AlSiAsO5 in C2/c, no. 15 by DFT (r2SCAN) -> theoretical density 3.44 g/cm³, energy relative to the most stable decomposition products 27 meV/atom, E_coh per atom 5.71 eV atom⁻¹
MoOF3 in Imm2 by r2SCAN+U+rVV10 -> theoretical density 4.46 g/cm³, energy relative to the most stable decomposition products 44 meV/atom
Ga5Cu3Y2 in P4mm, no. 99 by phonons alone in r2SCAN, at 300 K -> r2SCAN electron mean free path at 300 K 8.5 nm
alpha-MgH2 by DFT (r2SCAN) -> magnetic moment 0.00 μ_B/atom
Gd2PbS4 in I-42d, no. 122, (100) facet by DFT (r2SCAN) (remark: may be polar) -> surface energy σ 0.76 J/m²
InMnNaF6 in P4_2nm, no. 102 by Boltzmann equation in r2SCAN+U (remark: without scattering by spins) -> κL,max/κL,min at 300 K from the r²SCAN+U phonon BTE 1.05, r2SCAN+U BTE phonon thermal conductivity κph in the direction of poorest heat conduction at 300 K 3.25 W m-1 K-1, r2SCAN+U direction-averaged lattice thermal conductivity κL at 300 K 3.30 W m-1 K-1
Sn3W2O9 in P63/m, (11-20) surface by DFT (r2SCAN) -> surface energy σ 0.34 J/m²
TaAg3Te4 in P-43m, no. 215, temperature: 900, bands: hse06, carriers: electrons, doping: 19 by r2SCAN's bands fitted to HSE06's (with spin-orbit coupling) -> energy gap Eg of the band structure used, at the HSE06+SOC level 1.76 eV
Al3ZnSiN5 in P222_1, no. 17 by r2SCAN, of the electrons alone, at long wavelengths -> birefringence Δn 0.013, optical refractive index 2.120
TiPtO4 in Pnma, no. 62, temperature: 300 by Boltzmann equation in r2SCAN -> orientation-averaged phonon thermal conductivity at 300 K from r²SCAN Boltzmann transport calculations 10.16 W m-1 K-1, lattice thermal conductivity along the least conductive direction at 300 K (r2SCAN) 1.74 W m-1 K-1, maximum-to-minimum directional phonon thermal conductivity ratio at 300 K from the r²SCAN functional 12.4, r2SCAN average phonon linewidth-to-frequency ratio at 300 K 4.4 %, fractional contribution of intermode tunnelling to κph at T = 300 K from the phonon Boltzmann equation in r2SCAN 5.00 %
InSn4Sb7 in P-3m1 by optB88-vdW -> magnetic moment 0.00 μ_B/atom
Cd2HgMgS4 in I-42m, no. 121 by phonons at Γ and the response to a field (r2SCAN+rVV10) -> static relative permittivity supplied to AMSET 10.0, effective polar phonon energy 28 meV
GeSi11C12 in Pm, no. 6, (010) facet by DFT (r2SCAN) -> surface energy σ 2.80 J/m²
α-NbO2 in I41/a by DD-RSH-CAM with spin-orbit coupling -> calculated difference between the lowest direct and fundamental band gaps (E_dir − Eg) in DD-RSH-CAM 0.16 eV
HgGeS in Cmc2_1, no. 36 by r2SCAN+rVV10 -> volume 24.9 Å^3/atom
RaN4 in Pnma, no. 62 by r2SCAN, from the optical spectrum -> conduction-electron plasma energy 2.11 eV
Re6IrB3 in P63mc, (10-11) surface by DFT (r2SCAN) -> surface energy σ 3.39 J/m²
AlGaFe3 in R-3m, no. 166 by DFT (r2SCAN) -> highest magnetic moment on any atom 2.38 μ_B, spontaneous magnetization 1.10 T, abs((N_↑ − N_↓)/(N_↑ + N_↓)) at EF 22 %, energy by which FM order is favored over the best competing order 8 meV per magnetic atom
CuBF5 in C2/c, no. 15 by r2SCAN+U+rVV10 -> magnetic moment 0.00 μ_B/atom
Nb6Mg3O11 in P-3m1, no. 164 by r2SCAN+rVV10 -> volume 11.8 Å^3/atom; vs experiment: volume = 11.80 Å³/atom (diffraction)
V7SbO20 in P1, no. 1, (021) facet by r2SCAN+rVV10 (remark: may be polar) -> surface energy σ 0.58 J/m²
Bi2NbHf in P4/nmm, no. 129 by DFT (r2SCAN) -> ħω_p (r²SCAN) 3.61 eV, 300 K resistivity of 8-nm-wide square nanowires calculated with the r²SCAN functional 24.7 μΩ·cm, phonon-limited resistivity at 77 K from the Ziman formula (r2SCAN) 3.35 μΩ·cm, r2SCAN Drude scattering time τ at 300 K 23.1 fs, phonon-limited temperature coefficient of resistivity α (r2SCAN, 300 K) 0.346 % per K, ρ_max/ρ_min over crystal directions 25.70
Ti3Po2O10 in P-1, no. 2 by hybrid DFT (HSE06) -> calculated band gap 3.95 eV
Ge3TeSe2 in P3m1, temperature: 600, bands: hse06, carriers: electrons, doping: 19 by r2SCAN's bands fitted to HSE06's (with spin-orbit coupling) -> energy gap Eg of the band structure used, at the HSE06+SOC level 0.56 eV
Tm6TaO12 in R-3 by r2SCAN, with independent particles -> film k at 365 nm 0.02, film n at 365 nm 1.97
GaGe4As in P3m1 by hybrid DFT (HSE06) -> calculated band gap 0.93 eV
Cd3Tl2Te4 in Pnma, no. 62 by hybrid DFT (HSE06) -> calculated direct gap Eg^dir 1.77 eV
MgCoB4 in Pbam by DFT (r2SCAN) -> formation enthalpy -0.24 eV atom⁻¹
half-Heusler ZrNiSn in F-43m, (210) surface, no spin by DFT (r2SCAN) (remark: may be polar) -> surface energy σ 2.12 J/m²
CaPd2As2 in I4/mmm by DFT (r2SCAN) -> fraction of the positive contribution to thermal expansion canceled by modes with negative Grüneisen parameters at 300 K (r2SCAN) 0.00 %, mean linear thermal expansion coefficient at 300 K within the full quasi-harmonic approximation (r2SCAN) 19.6 ppm/K
TiHfN2 in R-3m, no. 166 by the bands' velocities (r2SCAN, with PBEsol's spin-orbit correction) -> plasma frequency (r2SCAN, with any SOC correction) 7.05 eV
AlScCO in P-3m1, no. 164 by r2SCAN+rVV10 -> magnetic moment 0.00 μ_B/atom